- CdMn$_{2}$O$_{4}$ (I4$_{1}$/a, no. 88): SevenNet-0 (machine-learned potential) (remark: not the ground state) lowest q = 0 optical phonon frequency ν$_{opt}$ (minus sign if imaginary) 110.5 cm-1
- RbZn$_{4}$As$_{3}$ (P4/mmm, no. 123), -0.75% biaxial strain in the (001) plane: PBE lowest q = 0 optical phonon frequency ν$_{opt}$ (minus sign if imaginary) 17.26 cm-1
- Pb$_{4}$CdSe$_{5}$ (I4/mmm, no. 139): PET-OMat-S (machine-learned potential) lowest q = 0 optical phonon frequency ν$_{opt}$ (minus sign if imaginary) -52.22 cm-1
- Ba3HfTi2O9 (Pmm2): MACE-MPA-0 (machine-learned potential) lowest q = 0 optical phonon frequency ν$_{opt}$ (minus sign if imaginary) -220.2 cm-1
- KLiTa$_{2}$O$_{6}$ (Pmm2, no. 25): SevenNet-0+D3(BJ) (machine-learned potential) lowest q = 0 optical phonon frequency ν$_{opt}$ (minus sign if imaginary) 73.32 cm-1
- NbBGe$_{2}$ (R3m, no. 160): PET-OMat-S (machine-learned potential) lowest q = 0 optical phonon frequency ν$_{opt}$ (minus sign if imaginary) 61.76 cm-1
- TiSi (Cmmm, no. 65): PET-OMat-S (machine-learned potential) lowest q = 0 optical phonon frequency ν$_{opt}$ (minus sign if imaginary) 143.7 cm-1
- tetragonal SnO, +1.6% biaxial strain in the (001) plane: PBE+D3(BJ) lowest q = 0 optical phonon frequency ν$_{opt}$ (minus sign if imaginary) 107.8 cm-1
- Si$_{3}$C$_{5}$ (P-43m, no. 215): PBE+D3 lowest q = 0 optical phonon frequency ν$_{opt}$ (minus sign if imaginary) 386.5 cm-1
- MoGa$_{2}$B$_{2}$ (Imm2, no. 44): PET-MAD-S 1.6 (machine-learned potential) lowest q = 0 optical phonon frequency ν$_{opt}$ (minus sign if imaginary) 82.39 cm-1
- La2ScAlSe6 (P4/mmm): SevenNet-l3i5+D3(BJ) (machine-learned potential) lowest q = 0 optical phonon frequency ν$_{opt}$ (minus sign if imaginary) -84.50 cm-1
- CdMg$_{4}$SSe$_{4}$ (Imm2, no. 44): PET-MAD-S 1.6 (machine-learned potential) lowest q = 0 optical phonon frequency ν$_{opt}$ (minus sign if imaginary) 47.55 cm-1
- GaAs, sheet: PBE+D3 lowest q = 0 optical phonon frequency ν$_{opt}$ (minus sign if imaginary) -140.8 cm-1
- LiCuO (I4/mmm, no. 139): MACE-MPA-0+D3(BJ) (machine-learned potential) lowest q = 0 optical phonon frequency ν$_{opt}$ (minus sign if imaginary) 91.58 cm-1
- wurtzite AlN (P63mc), -0.8% biaxial strain in the (10-10) plane: PBEsol lowest q = 0 optical phonon frequency ν$_{opt}$ (minus sign if imaginary) 234.6 cm-1, ε$_{∞}$ (isotropic average) 4.553 [measured: unstrained AlN (P63mc): electronic permittivity 4.6]
- cubic Laves phase HfCr$_{2}$: revPBE lowest q = 0 optical phonon frequency ν$_{opt}$ (minus sign if imaginary) 159.8 cm-1
- tetragonal perovskite BaTiO$_{3}$, at 8 GPa: PBEsol (remark: doubtful) lowest q = 0 optical phonon frequency ν$_{opt}$ (minus sign if imaginary) 16.94 cm-1
- AcH$_{2}$ (Fm-3m, no. 225), -0.75% uniaxial strain along [111]: PBEsol lowest q = 0 optical phonon frequency ν$_{opt}$ (minus sign if imaginary) 816.7 cm-1
- AgAsO$_{2}$ (P4mm, no. 99), at 1.5 GPa: PBEsol lowest q = 0 optical phonon frequency ν$_{opt}$ (minus sign if imaginary) -88.31 cm-1
- antiperovskite Ca$_{3}$SnO (Pm-3m, no. 221), -0.75% biaxial strain in the (001) plane: MACE-MPA-0+D3(BJ) (machine-learned potential) lowest q = 0 optical phonon frequency ν$_{opt}$ (minus sign if imaginary) 119.2 cm-1
- Pb2SeTe (R-3m), +1% biaxial strain in the (0001) plane: PBEsol lowest q = 0 optical phonon frequency ν$_{opt}$ (minus sign if imaginary) 39.47 cm-1
- CoRu$_{3}$GeSi$_{3}$ (Pm, no. 6): PET-OMat-S (machine-learned potential) lowest q = 0 optical phonon frequency ν$_{opt}$ (minus sign if imaginary) 118.9 cm-1
- Ti$_{4}$C$_{3}$N (Pm-3m, no. 221): r2SCAN lowest q = 0 optical phonon frequency ν$_{opt}$ (minus sign if imaginary) 293.3 cm-1
- ordered Ga$_{0.5}$Al$_{0.5}$N (P3m1, no. 156): PBE lowest q = 0 optical phonon frequency ν$_{opt}$ (minus sign if imaginary) 182.7 cm-1, ε$_{∞}$ (isotropic average) 5.158, static refractive index n(0) averaged over directions 2.271, n$_{e}$ − n$_{o}$ 0.038 [measured: Ga0.5Al0.5N (alloy, P63mc): electronic permittivity 4.4 (film, in the basal plane, infrared ellipsometry)]